Task: estimate the PBEsol+D3(BJ) result for Ga₃In₉Se₆TeS₅ in P31m, trigonal (-3% biaxial strain parallel to (0001)).
Answer: calculated bandgap 1.05 eV

As measured, MoCaO3 (Pnma) at ambient pressure has a volume of 11.84 Å³/atom (diffraction).
Q: What does PBEsol give for cubic perovskite MoCaO₃ in Pm3̄m, cubic (at p = 2 GPa)?
A: The atomic volume is 11.8 A^3/atom.

Task: estimate the PBEsol result for Ti in P6/mmm (remark: doubtful: the average over energy may be far from the value at the Fermi level itself, and can even change the other way).
Answer: D(E) averaged from about 0.2 eV below to about 0.2 eV above EF 0.997 states/eV per atom

Q: What does PBE+D3(BJ) give for ordered InP₀.₇₅As₀.₂₅ in R3m, rhombohedral (+2% (0001) biaxial strain, out-of-plane dimension fixed) (remark: doubtful: the gap is so narrow that the bands may be crossed or inverted)?
A: The calculated bandgap is 0.04 eV.

In experiments on GdN (Fm-3m), the saturation moment per atom is 3.3 μB (0 K).
Task: estimate the PW91 result for GdN in Fm3̄m, cubic.
Answer: magnetic moment per atom 3.50 μ_B/atom

Task: estimate the PBE result for CdCaF₄ in P4/mmm, tetragonal (+0.8% biaxial strain parallel to (100)).
Answer: lattice parameter c 5.538 Å, ρ_calc 4.538 g/cc, mean nearest-neighbor separation 2.375 Å, smallest first-neighbour distance of fluorine 2.375 Å, d_max from F to its first coordination shell 2.397 Å and relative change in the (100) interplanar spacing -0.817 %

Q: What does PBE give for WTaS₂Se₂ in P3m1, trigonal (+1.5% [112̄0] uniaxial strain)?
A: The D(E) averaged from about 0.2 eV below to about 0.2 eV above EF is 0.429 states/eV per atom.

Task: estimate the PW91 result for Al₁₂MoNbTi₂ in Pmmm, orthorhombic (-0.5% biaxial strain parallel to (100)).
Answer: D(E) averaged from about 0.4 eV below to about 0.4 eV above EF 0.298 states/eV per atom

Q: What does SevenNet-0 (machine-learned potential) give for AgIn2Sn2 in I4mm (remark: without LO-TO splitting)?
A: The maximum zone-center phonon frequency (no LO-TO splitting) is 82 cm⁻¹.

Q: What does LDA give for Zn₄CBr₄ in I4/mmm, tetragonal?
A: The atomic volume is 16.8 A^3/atom.

As measured, unstrained GeS (orthorhombic layered, Pnma) has a hole mass of 1.59 m_e (along b, 77 K, ARPES).
Task: estimate the rev-vdW-DF2 result for orthorhombic GeS in Pnma, orthorhombic (+1% [001] uniaxial strain).
Answer: hole effective mass mh* harmonically averaged over directions 0.466 mₑ, strain energy Es 0.096 meV/atom and σ (uniaxial, tension positive) 0.221 GPa

Q: What does PBE give for B2 W₀.₅Mo₀.₅ (remark: doubtful)?
A: The Fermi velocity averaged over the Fermi surface is 5.726 10⁵ m/s.

Task: estimate the PET-OMAD-S (machine-learned potential) result for Hg3S2Te in P3m1 (on the lattice of Cd3S2Te).
Answer: softest optical mode frequency at q = 0 (negative if unstable) 10.20 cm⁻¹

Q: What does PBE give for ordered Hf₀.₄Zr₀.₆N in R3̄m, rhombohedral (+1.5% biaxial strain parallel to (0001))?
A: The D(E) averaged from about 0.2 eV below to about 0.2 eV above EF is 0.336 states/eV per atom, the strain energy Es is 6.889 meV/atom and the average in-plane normal stress (+ tensile, − compressive) is 6.316 GPa.

Experimentally, CoSi2 (Fm-3m) at ambient pressure has a volume of 12.87 Å³/atom (diffraction).
Q: What does SevenNet-0 (machine-learned potential) give for CoSi₂ in P3̄m1, trigonal (at p = 4 GPa)?
A: The atomic volume is 12.2 A^3/atom.

Task: estimate the PBE+D3(BJ) result for SiGeN2F2 in Cmmm (at 1.5 GPa) (remark: doubtful).
Answer: smallest first-neighbour distance of nitrogen 1.789 Å

Task: estimate the LDA result for VCrB7C in Pm.
Answer: D(E) averaged from about 0.2 eV below to about 0.2 eV above EF 0.117 states/eV per atom

Q: What does PBEsol give for Ba2Fe4P3Br3 in Amm2 (-3% uniaxial strain along [100])?
A: The lattice parameter a is 5.020 Å, the cell length b is 7.767 Å, the lattice parameter c is 13.49 Å, the ρ_calc is 5.245 g/cc, the mean nearest-neighbor separation is 2.452 Å and the smallest first-neighbour distance of phosphorus is 2.214 Å.

Task: estimate the HSE06@PBE result for AlGaAsSb in R3m, rhombohedral (with the lattice vectors of GaAlPSb).
Answer: calculated bandgap 1.03 eV

Task: estimate the PBE result for a sheet of In3Ga3Se2STe3 (remark: doubtful).
Answer: ionization potential 4.71 eV

Task: estimate the rev-vdW-DF2 result for WVZr in Imma, orthorhombic (-1% biaxial strain parallel to (001)).
Answer: atomic volume 17.2 A^3/atom

Q: What does rev-vdW-DF2 give for VWSe2Te2 in P-6m2?
A: The magnetic moment per atom is 0.13 μ_B/atom.

Q: What does PBEsol give for Ge₂FeTaO₆ in P4/mmm, tetragonal?
A: The magnetic moment per atom is 0.24 μ_B/atom.

Task: estimate the LDA result for ordered Sn₀.₂₅Si₀.₇₅ in P3m1, trigonal (+0.8% [112̄0] uniaxial strain) (remark: without LO-TO splitting).
Answer: maximum zone-center phonon frequency (no LO-TO splitting) 461 cm⁻¹

Task: estimate the MACE-MPA-0+D3(BJ) (machine-learned potential) result for LiAlSbNbO6 in Pm (remark: without LO-TO splitting).
Answer: maximum zone-center phonon frequency (no LO-TO splitting) 814 cm⁻¹

Q: What does PBEsol give for Zn₂MgO₃ in P3m1, trigonal (remark: without LO-TO splitting)?
A: The maximum zone-center phonon frequency (no LO-TO splitting) is 582 cm⁻¹.

Task: estimate the PBE result for epsilon-FeSi (+1.6% [111] uniaxial strain).
Answer: atomic volume 11.2 A^3/atom

Task: estimate the PBE+D4 result for Ga4AlAsPSb3 in Cm (+3% uniaxial strain along [001]) (remark: doubtful: it includes the strain energy of another functional's geometry).
Answer: strain energy Es 13.44 meV/atom

Task: estimate the rigid-ion Morse (force field) result for ordered Mg₀.₅Zn₀.₅O in I4̄2d, tetragonal.
Answer: atomic volume 11.9 A^3/atom

In experiments on MoN (P63mc), the volume is 10.01 Å³/atom (diffraction).
Q: What does LDA give for NiAs-type MoN in P6₃/mmc, hexagonal?
A: The atomic volume is 9.6 A^3/atom.

When K2SiF6 (Fm-3m) is measured, the highest zone-centre phonon is 722 cm⁻¹ (cubic, powder, infrared and INS).
Task: estimate the PBE result for cubic K₂SiF₆ in Fm3̄m, cubic (remark: without LO-TO splitting).
Answer: maximum zone-center phonon frequency (no LO-TO splitting) 692 cm⁻¹

Q: What does r2SCAN+D3(BJ) give for cubic LuH₂ (-0.75% biaxial strain parallel to (110))?
A: The D(E) averaged from about 0.2 eV below to about 0.2 eV above EF is 0.179 states/eV per atom, the Fermi velocity averaged over the Fermi surface is 7.722 10⁵ m/s, the strain energy Es is 1.076 meV/atom and the average in-plane normal stress (+ tensile, − compressive) is -1.681 GPa.